DFT results

LDA predicts that ordered MgSi₀.₅Ge₀.₅N₂ [Pc] (remark: doubtful: it includes the strain energy of another functional's geometry) has a formation energy of -1.16 eV/atom.
MACE-MPA-0 (machine-learned potential) predicts that Mg3ZnS4 [P-43m] has a formation energy of -1.26 eV/atom.
WC predicts that TiVGeSi₃ [C2] (remark: doubtful: it includes the strain energy of another functional's geometry) has a formation energy of -0.51 eV/atom.
LDA predicts that TaVW₂O₁₁ [R3m] has a formation energy of -2.59 eV/atom.
PBE predicts that La₂NiS₄ [I4/mmm] has a formation energy of -1.51 eV/atom.
PBE predicts that ordered Na₀.₂₅Li₀.₇₅NbO₃ [R3] (remark: doubtful: it includes the strain energy of another functional's geometry) has a formation energy of -2.55 eV/atom.
PBE+D3(BJ) gives a 2D sheet of Bi₂Te₂Se [R-3m] (1L nanosheet) a formation energy of -0.21 eV/atom.
PBE predicts that ScTi3N4 [Pm-3m] has a formation energy of -1.76 eV/atom.
PET-OMat-S (machine-learned potential) gives Y₂Sc₂InN₅ [I4/mmm] a formation energy of -1.39 eV/atom.
MACE-MPA-0 (machine-learned potential) gives InGaNAs [P3m1] a formation energy of -0.11 eV/atom.
PBE predicts that ordered Ga₀.₅Al₁.₅O₃ [Pm] (remark: doubtful: it includes the strain energy of another functional's geometry) has a formation energy of -2.57 eV/atom.
PBE predicts that YAl₃P₂N₂ [Cm] has a formation energy of -0.88 eV/atom.
PBE gives Cd₂ZnTe₃ [P3m1] a formation energy of -0.44 eV/atom.
vdW-DF2 gives beta-Ga2O3 [C2/m] (remark: doubtful: it includes the strain energy of another functional's geometry) a formation energy of -1.81 eV/atom. Experiment gives Ga2O3 (C2/m) a formation enthalpy of -256 kcal/mol.
r²SCAN+D3(BJ) predicts that 3R-TaS₂ has a formation energy of -1.26 eV/atom. As measured, TaS2 (P63/mmc) has a formation enthalpy of -354 kJ/mol (powder, Kubaschewski's thermochemical tables).
PBEsol+D3 predicts that Cu₃Sn [P6₃/mmc] (remark: doubtful: it includes the strain energy of another functional's geometry) has a formation energy of 0.00 eV/atom. Measurements on Cu3Sn (ε) find a formation enthalpy of -30 kJ/mol.
MACE-MPA-0 (machine-learned potential) gives Pt₂NiTe₃ [C2/m] a formation energy of -0.30 eV/atom.
LAK gives Na₃Cl₂Br [P-6m2] (remark: doubtful: it includes the strain energy of another functional's geometry) a formation energy of -2.04 eV/atom.
PET-MAD-S 1.6 (machine-learned potential) gives 3C-AlN a formation energy of -1.63 eV/atom. As measured, AlN (wurtzite, P63mc) has a formation enthalpy of -318.4 kJ/mol (300 K).
LAK predicts that a sheet of WMoS4 (remark: doubtful: it includes the strain energy of another functional's geometry) has a formation energy of -0.89 eV/atom.
PET-MAD-S 1.6 (machine-learned potential) gives TaNbC [P31m] a formation energy of -0.66 eV/atom.
PBE predicts that YInN₂ [R-3m] has a formation energy of -0.72 eV/atom.
PBEsol predicts that ZrTa₅C₆ [P-3m1] has a formation energy of -0.73 eV/atom.
LDA predicts that ordered YZn₀.₅Hg₀.₅ [Fm-3m] (remark: doubtful: it includes the strain energy of another functional's geometry) has a formation energy of -0.46 eV/atom.